DFT (PBEsol) run on ordered Cs0.75Rb0.25F (Pm-3m), potassium substituting for rubidium, 1 of 4 replaced finished: lattice constant a = 5.872 angstrom, average distance from the dopant site to its 6 nearest neighbors = 2.859 angstrom, ΔV_atom/V_atom = -0.637 %
PBE+D3(BJ) run on α-V2O5 (Pmmn) finished: lattice constant a = 3.560 angstrom, length of lattice vector b = 11.62 angstrom, lattice parameter c = 4.391 angstrom, density ρ = 3.324 g cm⁻³, average nearest-neighbour interatomic distance = 1.699 angstrom, average interlayer distance d = 4.391 angstrom; vs experimental value: a = 11.51, c = 4.37 Å (single crystal, on the paper's own axes), density 3.35 g/cm³ (orthorhombic, theoretical density)
DFT (PBEsol) run on AgInAsCl (No. 24), Hg(In), 1/8 substitution finished: lattice constant a = 6.061 angstrom, length of lattice vector b = 6.466 angstrom, lattice parameter c = 11.10 angstrom, average distance from the dopant site to its 4 nearest neighbors = 2.835 angstrom, ΔV_atom/V_atom = -0.012 %
DFT (PBEsol) run on TiCo4Al (No. 216), Pb(Al), 1/4 substitution finished: lattice constant a = 6.571 angstrom, average distance from the dopant site to its 16 nearest neighbors = 2.822 angstrom, ΔV_atom/V_atom = 2.962 %
r2SCAN meta-GGA run on Y3Au4 (No. 148) finished: lattice constant a = 13.42 angstrom, lattice parameter c = 6.016 angstrom; vs experimental value: a = 13.366, c = 5.964 Å (296 K, X-ray diffraction)
DFT (PBEsol) run on ordered Ba0.5Sr0.5ZrO3 (No. 123) finished: lattice constant a = 4.157 angstrom, density ρ = 5.818 g cm⁻³, average nearest-neighbour interatomic distance = 2.242 angstrom, average distance from Zr to its 6 nearest neighbors = 2.079 angstrom
DFT (PBEsol) run on WSSe, P substituting for S in a sheet, 1 in 12 finished: lattice constant a = 3.218 angstrom, separation of the outermost nuclei along the surface normal = 3.245 angstrom, average distance from the dopant site to its 3 nearest neighbors = 2.390 angstrom, ΔA_atom/A_atom = 0.636 %
DFT (PBEsol) run on A15 Nb3Ga, Cd(Ga), 25% Cd doping finished: lattice constant a = 5.149 angstrom, average distance from the dopant site to its 12 nearest neighbors = 2.947 angstrom, ΔV_atom/V_atom = 1.867 %
DFT (PBE) run on ordered Ge0.5Si0.5O2 (No. 14) finished: lattice constant a = 5.169 angstrom, length of lattice vector b = 4.370 angstrom, lattice parameter c = 5.168 angstrom
DFT (PBE) run on YCoGa5 (P4/mmm), Ni substituting for Co, 1 in 4 finished: lattice constant a = 4.239 angstrom, lattice parameter c = 6.829 angstrom, average distance from the dopant site to its 8 nearest neighbors = 2.501 angstrom, ΔV_atom/V_atom = 0.426 %
r2SCAN meta-GGA run on Si2SnGe (Pmm2), In substituting for Si (next to 4 Sn), 1 in 12 finished: lattice constant a = 4.060 angstrom, length of lattice vector b = 12.48 angstrom, lattice parameter c = 5.826 angstrom, average distance from the dopant site to its 4 nearest neighbors = 2.734 angstrom, ΔV_atom/V_atom = 1.969 %
DFT (PBEsol) run on Cd2ZnTe3 (No. 36) finished: lattice constant a = 4.471 angstrom, length of lattice vector b = 23.35 angstrom, lattice parameter c = 7.371 angstrom, density ρ = 5.808 g cm⁻³, average nearest-neighbour interatomic distance = 2.694 angstrom, smallest interatomic separation = 2.628 angstrom